Simulation summary

When haydeeite (Cu3Mg(OH)6Cl2) is calculated with BLYP, the a is 6.413 Å and the unit-cell edge length c is 5.973 Å. Experimentally, it has a = 6.273, c = 5.747 Å (293 K, diffraction). When zircon-type YPO4 is calculated with PBE0 (remark: the highest of several in any direction), the zone-center LO phonon frequency is 1203 1/cm. We ran DFT (LDA) on TlTaS3 (Pnma, No. 62) and found that its a is 8.962 Å, its lattice parameter b is 3.432 Å and its unit-cell edge length c is 13.902 Å. As measured, it has a = 9.228, b = 3.503, c = 14.209 Å (diffraction, on the paper's own axes). When Sr3Cu2Sc2O5S2 (I4/mmm, No. 139) is calculated with BEEF-vdW, the a is 4.109 Å and the unit-cell edge length c is 26.383 Å. Experimentally, it has a = 4.07, c = 26.02 Å (powder X-ray diffraction). We ran OFR2 on wurtzite-stannite Cu2CdGeS4 and found that its a is 7.657 Å, its lattice parameter b is 6.503 Å and its unit-cell edge length c is 6.263 Å. Experiment gives it a = 7.702, b = 6.549, c = 6.293 Å (orthorhombic wurtzite-like, diffraction, on the paper's own axes). When AlB2-type UB2 is calculated with DFT-HSE06, the mean atomic volume is 11.1 Å³ per atom. In the lab, it shows a volume of 11.28 Å³/atom (diffraction). We ran DFT-PBEsol on InPS4 (I-4, No. 82) and found that its mean atomic volume is 23.9 Å³ per atom. In experiments on InPS4 (I-4), the volume is 23.87 Å³/atom (diffraction). We ran r2SCAN0 on pyrochlore AgSbO3 and found that its enthalpy of formation is -1.18 eV/atom. We ran optB88-vdW on Be3Al2Si6O18 beryl and found that its mean atomic volume is 11.9 Å³ per atom. When it is measured, the volume is 11.64 Å³/atom (diffraction). When AuI (P4_2/ncm, No. 138) is calculated with r2SCANh, the enthalpy of formation is -0.12 eV/atom. As measured, it has a formation enthalpy of 0 eV/atom (298 K). When hexagonal Laves phase ZrAl2 is calculated with DFT-HSE06, the mean atomic volume is 17.5 Å³ per atom. We ran OFR2 on Si and found that its transverse optical phonon frequency at the Γ point is 514 1/cm and its zone-center LO phonon frequency is 514 1/cm. When it is measured, the zone-centre TO phonon is 518 cm⁻¹ (diamond, k = 0) and the zone-centre LO phonon is 15.53 THz (degenerate LO and TO at zone centre).